## Ag₄PdCa₅ (P4/mmm, no. 123), -0.5% uniaxial deformation along [100]
r²SCAN results
theoretical band gap: 0.00 eV

## ordered AlTe₀.₅Se₀.₅ (P6̄m2, no. 187)
GW (G0W0 from r²SCAN) results
theoretical band gap: 2.10 eV

## Al₂U (Fd3̄m, no. 227)
optB88-vdW results
theoretical band gap: 0.00 eV
experimental value: band gap = 0 eV (a metal, no gap)

## MgB₄ (Pnma, no. 62), (100) in-plane biaxial strain of +2.4%
HSE results
theoretical band gap: 0.67 eV

## Pb₂MoTi₃ (Cmmm, no. 65)
r²SCAN results
theoretical band gap: 0.00 eV

## ReVSe₄ (Cm, no. 8), under 4 GPa
MVS results
theoretical band gap: 0.00 eV

## Zn₅MgS₄Se₂ (P3m1, no. 156), under 3 GPa
DD-r²SCANH results
theoretical band gap: 3.37 eV

## AsS3F (Pc), on the lattice of PS3F
r²SCANh results
theoretical band gap: 2.50 eV

## CoTaSi (F4̄3m, no. 216)
r²SCAN results
theoretical band gap: 1.44 eV

## FePd3Au (Cmcm)
HSE results
theoretical band gap: 0.00 eV

## brannerite-type V₂ZnO₆ (C2/m, no. 12), uniaxially strained by +2% along [001], zero transverse strain
r²SCAN results
theoretical band gap: 2.51 eV
experimental value: unstrained V2ZnO6 (C2/m): band gap = 2.09 eV (powder, diffuse reflectance)

## Ba3LaCu4 (P4/mmm), on the lattice of Ba3LaAu4
r²SCAN results
theoretical band gap: 0.00 eV

## KSeO₄ (P1̄, no. 2), +0.75% uniaxial deformation along [100]
HSE results
theoretical band gap: 5.70 eV

## Pt₄RuTa (F4̄3m, no. 216)
HSE results
theoretical band gap: 0.00 eV

## Ni₁₁Hf₉ (I4/m, no. 87), under 2 GPa
HSE results
theoretical band gap: 0.00 eV

## TiSe₂ (R3̄m, no. 166), under 2 GPa
HSE06+D3(BJ) results
theoretical band gap: 0.00 eV
experimental value: TiSe2 (1T, normal (undistorted) phase, P-3m1) at ambient pressure: band gap = 0.08 eV (single crystal, ARPES)

## ordered Mg₀.₄Hg₀.₆Se (I4̄m2, no. 119), constrained to the Mg₂Hg₃S₅ lattice
r²SCAN results
theoretical band gap: 0.89 eV

## V₂MnBaK₂O₈ (P3̄m1, no. 164)
HSE results
theoretical band gap: 4.26 eV

## ZnMnF₄ (P1, no. 1)
r²SCANh results
remark: not the ground state
theoretical band gap: 3.18 eV

## ordered Cs₀.₅Rb₀.₂₅K₀.₂₅CdP (C2/m, no. 12), (010) in-plane biaxial strain of -1%
HSE results
theoretical band gap: 1.01 eV

## ordered chalcopyrite SnZnP₂, (001) in-plane biaxial strain of +1%
HSE results
theoretical band gap: 1.61 eV
experimental value: unstrained SnZnP2 (chalcopyrite, I-42d): band gap = 1.45 eV

## MoSi2-type AlCr₂, +2% uniaxial deformation along [100]
LDA results
theoretical band gap: 0.00 eV

## Ru₂MnMg (R3̄m, no. 166), (0001) in-plane biaxial strain of +3%
r²SCAN results
theoretical band gap: 0.00 eV

## SnCd₄S₃Te₂ (R3m, no. 160)
mBEEF results
theoretical band gap: 0.00 eV